First-principles data

At the hybrid DFT (HSE06) level, B<sub>3</sub>N<sub>2</sub>As in I-4m2 (uniaxial [001] strain of -3.6%, laterally clamped) shows a calculated band gap of 1.8 eV.

At the SCAN+rVV10 level, LiCa4B3N6 in Im-3m shows a calculated band gap of 2.7 eV.

According to hybrid DFT (HSE06), NaLiCuPS<sub>4</sub> in I-4 (biaxially strained by +0.8% in the (001) plane) has a calculated band gap of 3.2 eV.

According to HSE12s, ordered Sc<sub>0.75</sub>Al<sub>0.25</sub>N in I4/mmm has a calculated band gap of 1.6 eV.

According to optB86b-vdW, LaAg<sub>2</sub>HgSi in I4mm has a calculated band gap of 0.0 eV.

At the hybrid DFT (HSE06) level, tetragonal lanthanum orthovanadate in I4<sub>1</sub>/amd (pressurized to 3 GPa) shows a calculated band gap of 4.6 eV. In the lab, LaVO4 (monoclinic monazite, P21/c) at ambient pressure shows a band gap of 3.5 eV (powder).

At the hybrid DFT (HSE06) level, Hg<sub>2</sub>Cd<sub>4</sub>SeTe<sub>5</sub> in P3m1 (constrained to the Hg<sub>2</sub>Zn<sub>4</sub>SeTe<sub>5</sub> lattice) shows a calculated band gap of 0.6 eV.

According to DFT (r2SCAN), ordered Mg<sub>0.4</sub>Cd<sub>0.6</sub>S<sub>0.6</sub>Te<sub>0.4</sub> in R3m has a calculated band gap of 0.6 eV.

According to r²SCAN+rVV10, ordered Sn<sub>0.25</sub>Ge<sub>0.75</sub>O in P1 has a calculated band gap of 2.0 eV.

According to HISS+SOC, tetragonal NbSbP₂O₁₀ in P4mm, #99 ((001)-plane biaxial strain: -0.8%) has a calculated band gap of 4.5 eV.

At the HSEsol level, BaSbAs in Amm2 shows a calculated band gap of 0.0 eV.

According to DFT (r2SCAN), ordered Cd<sub>0.375</sub>Hg<sub>0.25</sub>Zn<sub>0.375</sub>S in P3m1 (biaxially strained by -3% in the (0001) plane) has a calculated band gap of 0.9 eV.